Computed values

When the indium gallium aluminum sulfide InGaAl₂S₆ (R3) is calculated with MACE-MPA-0 (machine-learned potential), the minimum optical phonon frequency ω_min at the Γ point (imaginary modes negative) is 87.68 cm-1.
When rhombohedral BaTiO₃ (R3m) is calculated with DFT-LDA, the C33 is 291.5 GPa, the C44 is 54.43 GPa, the Voigt-Reuss-Hill Poisson ratio ν_VRH is 0.290, the longitudinal sound velocity vl (polycrystalline) is 6.183 km s⁻¹, the speed of sound (shear waves, polycrystal) is 3.364 km s⁻¹ and the Debye temperature from elastic wave velocities is 482.1 K. As measured, BaTiO3 (P4mm) has a Poisson's ratio of 0.325 (298 K), a longitudinal speed of sound of 5.64 km/s and a transverse speed of sound of 3160 m/s (298 K, poled ceramic, constant D).
We ran PBE+D3(BJ) on the zirconium platinum sulfide ZrPtS₄ (C2/m) (remark: without LO-TO splitting) and found that its top zone-centre optical mode is 343 cm-1.
We ran GGA-PBEsol on the scandium indium gallium oxide ScInGa₂O₆ (P3̄m1) and found that its direction-averaged hole mass mh (harmonic mean) is 2.193 m_0, its G_Hill is 80.45 GPa, its modulus of elasticity (Hill average) is 211.6 GPa, its C11 is 290.1 GPa and its C12 is 152.0 GPa.
When rutile NiF2 (P42/mnm) (-0.8% biaxial strain in the (001) plane) is calculated with r²SCAN, the cell length a is 4.607 Å, the c is 3.084 Å, the ρ_calc is 4.905 g/cc, the ⟨dNN⟩ is 1.976 Å, the shortest Ni–neighbor distance in the first coordination shell is 1.976 Å and the maximum first-shell bond length around nickel is 2.005 Å. Measurements on unstrained NiF2 (tetragonal, P42/mnm) find a = 4.651, c = 3.084 Å and a density of 4.7 g/cm³.
We ran r2SCAN+SOC on the tantalum indium sulfide TaInS₂ (P6̄m2) (uniaxial ε_[11̄00] = +1.5%, ε⊥ = 0) and found that its density of states N(E) averaged over approximately EF ± 0.2 eV is 0.308 states/eV per atom and its mean Fermi speed is 5.350 10⁵ m/s.
We ran GGA-PBE on the lutetium manganese antimonide Lu₃Mn₆Sb₂ (Im3̄m) and found that its computed k-mesh bandgap (can be wider than the actual bandgap, values under 0.1 eV given as 0) is 0.00 eV.
When PdNi₃ intermetallic (R3̄m) is calculated with EAM (force field), the V/N is 12.1 Å^3/atom.
When In2GaPAs2 (P-4m2) is calculated with GGA-PBEsol, the cell length a is 4.145 Å, the c is 17.70 Å, the ρ_calc is 5.245 g/cc, the ⟨dNN⟩ is 2.515 Å, the shortest Ga–neighbor distance in the first coordination shell is 2.424 Å and the maximum first-shell bond length around gallium is 2.476 Å.
When ScAlN2 (R-3m) is calculated with HSE, the computed band gap Eg is 1.91 eV.
We ran rVV10 on AlB₂N₂As (Cm) (lattice fixed to that of AlB₂N₂P) and found that its computed band gap Eg is 1.33 eV.
When HfTaV2Si4 (Pmmm) is calculated with GGA-PBEsol, the computed band gap Eg is 0.00 eV.
When CuAu-ordered Ga₀.₅Al₀.₅N (P4̄m2) is calculated with GW (G0W0@PBEsol), the computed smallest direct gap is 4.511 eV.
When MnP-type PdSi (Pnma) is calculated with SevenNet-l3i5 (machine-learned potential), the V/N is 15.1 Å^3/atom. Measurements on PdSi (Pnma) find a volume of 14.65 Å³/atom (diffraction).
We ran GGA-PBE on the strontium lead titanium oxide SrPbTi₂O₆ (Amm2) ((001) in-plane biaxial strain of -1%) and found that its computed band gap Eg is 1.81 eV. Measurements on Pb0.5Sr0.5TiO3 (alloy) find an optical gap of 3.55 eV (film).
When CsKGe₂Cl₆ (P4/mmm) is calculated with HSE06@PBE, the computed smallest direct gap is 1.152 eV.